## CaHf₂O₇Zr (space group C2)
revM06 results
theoretical electronic band gap: 7.7 eV

## In7Al (space group P-6m2)
DFT-LDA results
theoretical electronic band gap: 0.0 eV

## Al₂GaP₃ (space group P3m1), +2% strain applied along the [0001] axis
rSCAN results
theoretical electronic band gap: 1.8 eV

## AuCu2Al (space group Pmmm)
optB88-vdW results
theoretical electronic band gap: 0.0 eV

## Co₂Gd₂Mn (space group Immm)
HSE06 hybrid DFT results
remark: doubtful: it relaxed to a cell whose proportions differ from the given one's by over 8%
theoretical electronic band gap: 0.0 eV

## N₃VW₂ (space group R32)
LDA (VWN) results
theoretical electronic band gap: 0.0 eV

## ordered Mg₀.₇₅Hg₀.₂₅Te (space group P4̄3m), 6 GPa
DFT (PBEsol) results
theoretical electronic band gap: 1.4 eV

## AlPt (space group P2/m)
r2SCAN meta-GGA results
theoretical electronic band gap: 0.0 eV
experimental value: AlPt (P213): band gap = 0 eV (a metal, no gap)

## WTaN2 (space group P3m1)
r2SCAN meta-GGA results
theoretical electronic band gap: 0.0 eV

## CdB2O4 (space group Cccm), +1.6% uniaxial strain along [100], other dimensions held
DFT-LDA results
theoretical electronic band gap: 2.9 eV

## CuNiSb (space group P4/nmm)
HSEsol results
theoretical electronic band gap: 0.0 eV

## Hf4C2SbP (space group P-6m2)
HSE06 hybrid DFT results
theoretical electronic band gap: 0.0 eV

## orthorhombic tungsten(VI) oxide (space group Pbcn)
M08-SO results
theoretical electronic band gap: 5.8 eV
experimental value: WO3 (monoclinic, P21/c): band gap = 2.8 eV

## MgHfN2 (space group P3m1)
HISS results
theoretical electronic band gap: 4.1 eV

## AlCo₂Ni (space group P4/mmm), -3% strain applied along the [110] axis
r2SCAN+rVV10 results
theoretical electronic band gap: 0.0 eV

## NO₃Sr₂Ta (space group Cmcm), -2.4% equibiaxial strain in (010)
r2SCAN+rVV10 results
theoretical electronic band gap: 1.2 eV

## CaCuPtSi2 (space group I-4m2), -1.2% biaxial strain in the (001) plane
r2SCAN meta-GGA results
theoretical electronic band gap: 0.0 eV

## Mg3BN3 (space group P4/mmm)
HSE06 hybrid DFT results
theoretical electronic band gap: 1.3 eV

## BaTiP2S8 (space group P-3), +1.5% biaxial strain in the (0001) plane
DD-RSH-CAM results
theoretical electronic band gap: 1.8 eV

## MgHgZn2Se4 (space group P-4m2)
r2SCAN meta-GGA results
theoretical electronic band gap: 1.2 eV

## Co₂MoTaW₂ (space group Fmm2), lattice fixed to that of TaNb₂MoCo₂
HSE06 hybrid DFT results
theoretical electronic band gap: 0.0 eV

## selenium disulfide (SeS₂) (space group C2)
HISS results
theoretical electronic band gap: 2.7 eV

## BaSrPd2P2 (space group P-3m1)
HSE06 hybrid DFT results
theoretical electronic band gap: 0.0 eV

## C₆K₂N₆RuZn (space group Fm3̄m)
DFT-LDA results
theoretical electronic band gap: 3.5 eV